MgLa2GeO6 (space group R-3) was studied in GW (G0W0@HSE06), where its calculated E_g (direct) equals 6.975 eV.
Ag3AuO2 (space group No. 166) was studied in DFT-LDA, where its calculated E_g (direct) equals 0.403 eV.
Within DD-r2SCANH, CsRbMg2Sb2 (space group No. 99) is found to have a calculated E_g (direct) of 1.941 eV.
ZrPtSSe3 (space group No. 156) was studied in HSE06+D3(BJ), where its calculated E_g (direct) equals 0.991 eV.
Within PBE0, bulk Janus 3R-MoSSe (ε_biax = +1.5% in the (0001) plane) is found to have a calculated E_g (direct) of 2.568 eV.
BaAu2SiSe2Te2 (space group C2) (on the lattice of BaAg2SiSe2Te2) was studied in HSE12s, where its calculated E_g (direct) equals 0.732 eV.
CuAlSTe (space group No. 24) was studied in OFR2, where its calculated E_g (direct) equals 0.915 eV.
Ba2SrNb2O8 (space group No. 166) (using the Ba2SrV2O8 cell parameters) was studied in HSE, where its calculated E_g (direct) equals 6.292 eV.
Within evGW0@PBEsol, Li2SiS3 (space group No. 36) (external pressure of 2 GPa) is found to have a calculated E_g (direct) of 5.157 eV.
ZrGeO4 (space group I41/a) (+1.6% biaxial strain in the (100) plane) was studied in DD-RSH-CAM, where its calculated E_g (direct) equals 7.343 eV.
In the lab, BN (hexagonal (layered), P63/mmc) shows a smallest direct gap of 6.42 eV (film, 300 K, photocurrent excitation spectroscopy). Within r2SCAN+rVV10, BN (space group No. 42) (ε_biax = +2% in the (010) plane) is found to have a calculated E_g (direct) of 5.015 eV.
SrCaS2O8 (space group No. 164) was studied in LMBJ, where its calculated E_g (direct) equals 7.953 eV.